| compound | symmetry | case | theory | result | lab value |
|---|---|---|---|---|---|
| CdAsCl | P21/m, #11 | - | r2SCAN+rVV10 | shortest As–As bond length 2.49 Å; nearest-neighbour Cd–Cl distance 2.55 Å | - |
| Zr5ScP6 | C2/m, #12 | - | DFT-r2SCAN | ⟨V_Bader⟩(Sc) 10.4 Å3; ⟨V_Bader⟩(Zr) 13.6 Å3; ⟨V_Bader⟩(P) 24.0 Å3 | - |
| β-iron disilicide | - | - | DFT-HSE06 | theoretical direct band gap 1.69 eV; theoretical band gap with SOC 1.60 eV | smallest direct gap 0.89 eV (β, 85 K, optical measurements), band gap 0.89 eV (β, direct, optical absorption) |
| CuY2 | Pnma, #62 | - | DFT-r2SCAN | avg. Bader charge (Y) 1.26 e; avg. Bader charge (Cu) -2.52 e | - |
| Li2MgTiO4 | I-4m2 | - | DFT-r2SCAN | nearest-neighbour Ti–O distance 1.91 Å; nearest-neighbour Li–O distance 2.02 Å; nearest-neighbour Mg–O distance 2.03 Å | - |
| Nb2Mn3Ru | C2/m | - | DFT-r2SCAN | main component V_zz of the EFG tensor at Nb -2.00 ×10²¹ V/m²; Nb quadrupolar asymmetry parameter η_Q 0.39; magnitude of e²qQ/h at the Nb site 15.5 MHz; highest zero-field quadrupole resonance frequency of the Nb nuclei 2.55 MHz; main component V_zz of the EFG tensor at Ru -1.14 ×10²¹ V/m²; Ru quadrupolar asymmetry parameter η_Q 0.16 | - |
| AgCeBr6 | P-1, #2 | - | r2SCAN+rVV10 | m_e* 1.20 m0 | - |
| Zn3Ca5 | I4/mcm, #140 | - | DFT-r2SCAN | plasma frequency 2.86 eV; r.m.s. Fermi speed 3.10 ×10⁵ m/s; figure of merit ρ_0λ 20.7 ×10⁻¹⁶ Ω m²; smallest principal plasma frequency 2.66 eV; max. plasma freq. 2.96 eV; ρλ along the most favorable axis 19.2 ×10⁻¹⁶ Ω m² | - |
| TiPdF6 | R-3, #148 | - | DFT-r2SCAN | linear pressure coefficient of E_g -20.6 meV/GPa; theoretical bandgap volume deformation potential α_V 0.38 eV; theoretical dE_g^dir/d ln V 0.46 eV; normalized volume derivative of the magnetic moment, (V/M)(dM/dV) -0.01; bulk modulus 18.5 GPa | - |
| Ga4Ru2NiLa | R-3m, #166 | 99Ru Mössbauer resonance | DFT-r2SCAN | isomeric shift of ruthenium referred to Ru metal -0.43 mm/s; eQV_zz(Ru) 0.02 mm/s | - |
| RuTa3S6 | P6322 | - | DFT-r2SCAN | ⟨V_Bader⟩(Ru) 14.0 Å3; ⟨V_Bader⟩(Ta) 13.0 Å3; ⟨V_Bader⟩(S) 19.7 Å3 | - |
| Pt4La4Sr | I4/m, #87 | - | DFT-r2SCAN | plasma frequency 3.08 eV; r.m.s. Fermi speed 4.02 ×10⁵ m/s; figure of merit ρ_0λ 22.4 ×10⁻¹⁶ Ω m²; smallest principal plasma frequency 2.53 eV; max. plasma freq. 3.96 eV; ρλ along the most favorable axis 13.6 ×10⁻¹⁶ Ω m² | - |
| CsZn2(BO3)F2 | R32 | - | DFT-r2SCAN | formation energy relative to the convex hull 14 meV atom⁻¹; crystal binding energy relative to isolated atoms 4.61 eV/atom; theoretical density 3.79 g/cm³ | - |
| Li4P3 | Pnma, #62 | - | DFT-r2SCAN | ħω_p (intraband, unscreened) 2.38 eV; lowest of the three principal unscreened plasma energies 0.65 eV; first (lowest) plasmon energy 1.85 eV; transparency window width above the plasmon energy 0.00 eV; solar absorptivity of the opaque material 67 %; visible transmittance T_vis at a film thickness of 10 nm 63 % | - |
| In2Pt9Hf | P4/mmm, #123 | - | DFT-r2SCAN | interband imaginary permittivity ε″ at 0.5 eV 28; interband imaginary permittivity ε″ at 0.75 eV 41; interband imaginary permittivity ε″ at 1 eV 31; interband imaginary permittivity ε″ at 1.25 eV 23; interband imaginary permittivity ε″ at 1.5 eV 26; interband imaginary permittivity ε″ at 2 eV 42 | - |
| MoInAgO5 | C2/c, #15 | - | DFT-r2SCAN | avg. Bader charge (Ag) 0.72 e; avg. Bader charge (In) 2.02 e; avg. Bader charge (Mo) 2.71 e; avg. Bader charge (O) -1.09 e | - |
| YSb2 | C2/m, #12 | - | r2SCAN+rVV10 | shortest Sb–Sb bond length 2.82 Å; nearest-neighbour Y–Sb distance 3.09 Å | - |
| K3WF7 | Cm | - | r2SCAN+U shifted to the HSE06 gap | photon energy at which the direct absorption coefficient reaches 1 μm⁻¹ 7.17 eV; theoretical optical absorption onset relative to E_g 3.35 eV; photon energy at which the direct absorption coefficient reaches 10 μm⁻¹ 8.08 eV; α_dir(589 nm) 0.00 per μm; ideal PCE at 0.5 μm absorber thickness (direct transitions only) 0.0 % | - |
| NpBa2LiO6 | C2/m, #12 | - | DFT-r2SCAN | hole effective mass along [010] 3.2 m0; hole band mass in a direction inclined at 8° to [100] 4.0 m0; hole effective mass at 8° from the normal to the ab plane 4.3 m0 | - |
| C13H11ClO3S | P-1, #2 | - | r2SCAN+rVV10 | density of states effective mass for electrons 8.2 m0; effective density of states in the conduction band at 300 K 5.9e+20 per cm³; energy of the next conduction band above the lowest one 0.05 eV; effective mass of a hole (m*_h) 4.8 m0; m_dh* 7.3 m0; 300 K effective density of valence-band states N_V 5e+20 per cm³ | - |
| MoYB3 | P21/m, #11 | - | DFT-r2SCAN | avg. Im ε_inter for λ from 800 to 2500 nm 33 | - |
| Zn6Sc2Ca | P6/mmm, #191 | - | DFT-r2SCAN | G-modulus 45.0 GPa; modulus of elasticity in tension 111 GPa; Poisson's ratio σ 0.24; theoretical density 5.31 g/cm³; bulk modulus 67.8 GPa; universal elastic anisotropy index 0.52 | - |
| GaIn3Ag4Sr2 | P-4m2, #115 | - | DFT-r2SCAN | Ga 4s electron count per atom (filled states) 1.4; occupied Ga 4s band centre relative to E_F -5.88 eV; Ga 4p electron count per atom (filled states) 2.5; occupied Ga 4p band centre relative to E_F -2.40 eV | - |
| CuFe2La6 | Immm, #71 | - | DFT-r2SCAN | volume per atom 28.6 Å^3/atom | - |
| calcium chromate(VI) | I41/a, #88 | - | DFT-r2SCAN | linear pressure coefficient of E_g -6.1 meV/GPa; theoretical bandgap volume deformation potential α_V 0.53 eV; theoretical dE_g^dir/d ln V 0.86 eV; bulk modulus 88.1 GPa | CaCrO4 (I41/amd): bulk modulus 103.7 GPa (powder, energy-dispersive X-ray diffraction in a diamond anvil cell) |
| CuYBaTe2Se | Cmcm, #63 | - | DFT-HSE06 | theoretical direct band gap 1.73 eV; theoretical band gap with SOC 1.06 eV; theoretical lowest direct bandgap including spin-orbit interaction 1.58 eV | - |
| NiZr2Sb | P21/m, #11 | - | DFT-r2SCAN | density of electronic states at ε_F 0.73 per eV per atom | - |
| C13H17ClN2O | P-1, #2 | - | DFT-r2SCAN | r2SCAN gap without SOC 4.01 eV | - |
| CsAsSe3 | P21, #4 | - | r2SCAN+rVV10 | formation energy relative to the convex hull 0.0 meV atom⁻¹; crystal binding energy relative to isolated atoms 3.01 eV/atom; theoretical density 4.44 g/cm³ | - |
| Al4Ag8Sc | I4/mmm, #139 | - | DFT-r2SCAN | ħω_p (intraband, unscreened) 4.58 eV; lowest of the three principal unscreened plasma energies 4.50 eV; first (lowest) plasmon energy 10.04 eV; Q_LSP (−ε′/ε″) at 633 nm 0.37; solar absorptivity of the opaque material 35 %; visible transmittance T_vis at a film thickness of 10 nm 28 % | - |
| SrCaGa2Sn2 | P63/mmc | - | DFT-r2SCAN | magnitude of e²qQ/h at the Ca site 0.706 MHz; highest zero-field quadrupole resonance frequency of the Ca nuclei 0.151 MHz; main component V_zz of the EFG tensor at Ga 4.66 ×10²¹ V/m²; Ga quadrupolar asymmetry parameter η_Q 0.00; magnitude of e²qQ/h at the Ga site 19.3 MHz; highest zero-field quadrupole resonance frequency of the Ga nuclei 9.64 MHz | - |
| Mg3K2GeAs4 | C222, #21 | - | r2SCAN+rVV10 | hole effective mass along [010] 0.37 m0; m_h* (∥ a) 0.93 m0; c-axis hole effective mass 1.1 m0 | - |